At the r2SCAN+rVV10 level, the Ba-Ga-Bi compound BaGaBi2 [C2/c] shows a modulus of rigidity (G) of 16 GPa and an E of 42 GPa.

According to r2SCAN, CsCl-type TiZn has an incompressibility of 126 GPa.

At the r2SCAN level, the (111) surface of LaY3O6 [Ia-3] shows an E_vac − E_VBM of 5.35 eV.

At the PBEsol level, the (021) face of Zr3GaC (zirconium gallium carbide) [Cmcm] shows a surface energy σ of 2.12 J m-2.

Experimentally, NiBi3 (Pnma) has a formation enthalpy of -8.001 kJ/mol (298.15 K, solution calorimetry in liquid Bi). According to r2SCAN+rVV10, the Ni-Bi compound NiBi3 [Im-3] has a formation energy of 0.01 eV atom⁻¹.

At the r2SCAN level, Hf5Te [C2/m] shows an incompressibility of 108 GPa.

According to r2SCAN, interstitial Cl in ZrMoN [P4/nmm] has a difference in total cell magnetic moment (with minus without one interstitial Cl atom) of 0.00 μ_B.

At the r2SCAN+D4 level, WSeS [P-3m1] shows a cell volume per atom of 19.5 Å^3/atom.

According to r2SCAN+rVV10, Ac4AsTe3 [Cmmm] has a crystal elongation from the Wulff construction of 1.02, a Wulff shape flatness of 1, a fraction of the Wulff shape covered by the predominant {hkl} family of 64 %, a ⟨γ⟩_Wulff of 0.647 J m-2 and a formation energy of a 5-nanometer particle of -1.595 eV atom⁻¹.

At the r2SCAN level, the (31-2) face of Y8C5 (yttrium carbide) [C2/m] shows a surface energy σ of 0.92 J m-2.

According to r2SCAN, Ni8As (nickel arsenide) [I4/mmm] has a formation energy of -0.04 eV atom⁻¹.

At the r2SCAN+rVV10, against HSE06's band edges level, Br at an interstitial site (Br_i) in Si2Se [Cmcm] shows an E_C − E_D of 0.12 eV, an acceptor ionization energy of 0.48 eV and a depth of the defect's deepest level from the nearer band edge of 0.12 eV.

According to r2SCAN, double perovskite La2MgIrO6 has a crystal density of 7.90 g/cc, a decomposition energy ΔE_d (compound minus competing phases) of -18 meV per atom and a cohesive energy of the solid of 6.14 eV atom⁻¹.

At the HSE06 level, Mg2In2Te5 (magnesium indium telluride) [P-3m1] shows a calculated direct band gap of 1.11 eV and a calculated band gap with SOC of 0.83 eV.

Experimentally, Fe3O3(PO4) (R3m) has a volume of 11.54 Å³/atom (diffraction). According to r2SCAN, grattarolaite (Fe3O3(PO4)) [R3m] has a cell volume per atom of 11.5 Å^3/atom.

At the r2SCAN level, Rb3TaO4 [Pnma] shows a modulus of rigidity (G) of 7 GPa and an E of 21 GPa.

According to GW (G₀W₀@HSE06), orthorhombic Sr2Ge [Pnma] (start: HSE06) has a calculated E_g of 1.04 eV.

At the r2SCAN+rVV10 level, Bi2MgS4 (bismuth magnesium sulfide) [Fd-3m] shows a cell volume per atom of 25.9 Å^3/atom.

When Ag2CdSiS4 (Pmn21) is measured, the band gap is 2.56 eV (powder, diffuse reflectance). According to DD-r2SCANH with spin-orbit coupling, Ag2CdSiS4 [Pmn21] has a calculated E_g of 2.65 eV.

At the r2SCAN level, CdInAsS [R3m] shows a magnetic moment per atom of 0.00 μB/atom.

At the r2SCAN level, SrMg8Ga4 [I4/mmm] shows a magnetic moment per atom of 0.00 μB/atom.

According to HSE06, Al7Ru8IrO32 (aluminum ruthenium iridium oxide) [P-1] has a calculated E_g of 0.71 eV.

According to r2SCAN+rVV10, Tb4Rh7Sb6 (terbium rhodium antimonide) [Im-3m] (remark: 4f moments left out) has a magnetic moment per atom of 0.00 μB/atom.

As measured, HgIn2S4 (Fd-3m) has a volume of 22.57 Å³/atom (diffraction). According to r2SCAN+rVV10, HgIn2S4 (mercury indium sulfide) [Fd-3m] has a cell volume per atom of 23.1 Å^3/atom.